formula  symmetry  method  volume [Å³/atom]  measured
monoclinic Re2RuB  C2/m, No. 12  r²SCAN  12.1  -
Sr3Si3H2  Cmcm  GGA-PBEsol  20.9  -
RbHgF3  P21  r²SCAN  25.1  RbHgF3 (Pm-3m): volume 17.86 Å³/atom (diffraction)
hexagonal SiAs  P63/mmc, No. 194  r2SCAN+rVV10  22.9  -
monoclinic Ba5Ta4S15  C2/m, No. 12  r2SCAN+rVV10  24.3  -
hexagonal CuNbO2  P-6m2, No. 187  r2SCAN+rVV10  11.6  -
Ti3InB  Pm-3m  GGA-PBEsol  15.7  -
Cs2InSbCl6  Fm-3m  r2SCAN+rVV10  33.9  -
Li4MoO5  P-1  r2SCAN+rVV10  8.7  volume 8.91 Å³/atom (diffraction)
Li3Sr2Cl7  C2/m  GGA-PBEsol  21.1  -
Al(SCN)Cl2  Pm  r2SCAN+rVV10  20.2  -
monoclinic Pb2YSbO6  C2/c, No. 15  r²SCAN  14.5  volume 14.33 Å³/atom (300 K, diffraction)
LiSbO2  C2/c  r2SCAN+rVV10  15.0  -
tetragonal LiErO2  I41/amd, No. 141  r²SCAN  12.2  volume 12.53 Å³/atom (diffraction)
tetragonal YRu2B2  I4/mmm, No. 139  r²SCAN  14.7  -
PdAu2  I4/mmm  r²SCAN  16.6  -